According to DD-RSH-CAM, KBaGaO3 [C2/m] has a calculated band gap of 5.66 eV.
At the HSEsol level, YScCu₂O₂S₂ [#99] shows a calculated band gap of 2.55 eV.
According to PBEsol, K₂BaCd₂O₄ [#12] has a mean electron effective mass of 0.44 electron masses.
According to HSE06, SnSi₅ [#119] (+2.4% strain applied along the [110] axis) has a calculated band gap of 0.79 eV.
According to MACE-MPA-0 (machine-learned potential), TiZrV2Si2 [I4mm] has an elastic constant C44 of 88.64 GPa and a Poisson's ratio (Hill average) of 0.265.
At the rVV10 level, HfSn₂S₂Se₄ [#156] shows an elastic constant C13 of 15.58 GPa, an elastic constant C33 of 36.16 GPa, an elastic constant C44 of 9.44 GPa and a Poisson's ratio (Hill average) of 0.265.
At the PBEsol level, HfZrSn₂As₂ [#99] shows a volume of 21.0 Å³ per atom.
At the r2SCAN level, ZrMo2O8 [C2/c] (+1% uniaxial strain along [100]) shows a volume of 13.1 Å³ per atom. In the lab, unstrained ZrMo2O8 (C2/c) shows a volume of 13.00 Å³/atom (diffraction).